WPdNi4 in F-43m by r2SCAN → volume 11.8 Å³ per atom
L12 FePd3 by WC → density of states within about 0.2 eV of the Fermi level 0.868 states/eV per atom, spin polarisation near the Fermi level -50.16 %, largest spin moment on one atom 3.322 μB; vs measured: ordered moment = 2.73 μB (ordered AuCu3 type, for Fe)
L10 MnPd in P4/mmm, +3% strain applied along the [001] axis by LDA → calculated band gap 0.00 eV
PdZn2 in P-3m1 by r2SCAN (remark: without LO-TO splitting) → highest zone-center phonon 197 cm⁻¹
HfPbSe3Te in P3m1 by rVV10 → lowest optical phonon at the zone centre (negative if imaginary) 16.42 cm⁻¹
Ga2NP in R3m, biaxial ε_∥ = +1.5%, (0001) plane by r2SCAN → strain normal to the (0001) plane -0.675 %
CsRbLi2Zn2O4 in C222, -2% uniaxial strain along [001] by r2SCAN → static dielectric constant 12.4
ordered Cd0.5Hg0.5Se0.25S0.5Te0.25 in Pm by WC (remark: doubtful: it includes the strain energy of another functional's geometry) → formation energy -0.34 eV per atom
Li5BiF8 in C2/m by SevenNet-0 (machine-learned potential) → lowest optical phonon at the zone centre (negative if imaginary) -86.13 cm⁻¹
keutschite (AgCu2AsS4) by r2SCAN → lowest optical phonon at the zone centre (negative if imaginary) 36.71 cm⁻¹, mean lattice thermal conductivity at 300 K 1.427 W/(m K), lattice thermal conductivity across the c axis at 300 K 1.547 W/(m K), mean lattice thermal conductivity at 300 K with a single isotope of each element 1.430 W/(m K)
ZrNbRuN3 in P6322 by LDA → density of states within about 0.4 eV of the Fermi level 0.545 states/eV per atom
Al3Ge in Pm-3m by LDA → volume 16.2 Å³ per atom
barium nickelate in P63mc by r2SCAN (remark: doubtful) → calculated smallest direct gap 1.729 eV
InCdVBr6 in P312 by r2SCAN → lowest optical phonon at the zone centre (negative if imaginary) 25.51 cm⁻¹
La2RuZn3 in R-3m by r2SCAN → phonon-limited resistivity at 300 K 87.2 μΩ cm
SrPt4O8 in R-3m, in the SrNi4O8 lattice by r2SCAN → mean distance to the nearest neighbour 2.029 Å, mean distance from the Pt site to its 6 nearest neighbours 2.046 Å
Ga4BSb5 in Imm2, in the Al4BSb5 lattice by r2SCAN → calculated smallest direct gap 0.195 eV
wolframite-type ScTaO4 in P2/c, +1.5% biaxial strain in the (010) plane by LDA → calculated band gap 3.87 eV
YAg3P in P4mm by HSE06 → volume 19.9 Å³ per atom
TiWGe2Si2 in F222 by r²SCAN+SOC → volume 14.6 Å³ per atom
ordered Mg0.25Cd0.75S0.5Te0.5 in P3m1 by r2SCAN → lowest optical phonon at the zone centre (negative if imaginary) 25.53 cm⁻¹
ordered AlP0.75As0.25 in P-4m2, biaxial ε_∥ = +2%, (001) plane by PBEsol (remark: without LO-TO splitting) → highest zone-center phonon 442 cm⁻¹
Pd2AgSn in Fm-3m by HSE06 → volume 16.7 Å³ per atom
MgScCu2 in P4/mmm by HSE03 → calculated band gap 0.00 eV